According to r²SCAN+rVV10, PdK$_2$Sb$_2$ (Cmcm, #63) has an average volume per atom of 32 A^3/atom.
According to r2SCAN meta-GGA, RuTmSi (Pnma, #62) has an average volume per atom of 17 A^3/atom.
According to r2SCAN meta-GGA, BaS$_3$O$_9$ (P2$_1$, #4) has an average volume per atom of 16 A^3/atom.
According to r²SCAN+rVV10, HfVSe4 (C2/m) has an average volume per atom of 23 A^3/atom.
Experimentally, TbSF (P4/nmm) has a volume of 16.55 Å³/atom (diffraction). According to r2SCAN meta-GGA, TbSF (P4/nmm, #129) has an average volume per atom of 16 A^3/atom.
At the r²SCAN+rVV10 level, Cu$_2$Ni$_2$Sr$_3$Sb$_4$ (P$\bar{3}$m1, #164) shows an average volume per atom of 25 A^3/atom.
At the r2SCAN meta-GGA level, In$_5$Ru$_2$Y$_4$ (P2/m, #10) shows an average volume per atom of 24 A^3/atom.
At the r²SCAN+rVV10 level, C$_8$H$_7$ClO (P2$_1$2$_1$2$_1$, #19) shows an average volume per atom of 10 A^3/atom.
At the r²SCAN+rVV10 level, elpasolite EuLiCs$_2$Cl$_6$ shows an average volume per atom of 29 A^3/atom.
According to r2SCAN meta-GGA, Ga$_2$CoFe (P4/mmm, #123) has an average volume per atom of 12 A^3/atom.
At the r2SCAN meta-GGA level, BiF$_4$ (I4$_1$/amd, #141) shows an average volume per atom of 14 A^3/atom.
According to r²SCAN+rVV10, UMnSe$_4$ (P2/m, #10) has an average volume per atom of 26 A^3/atom.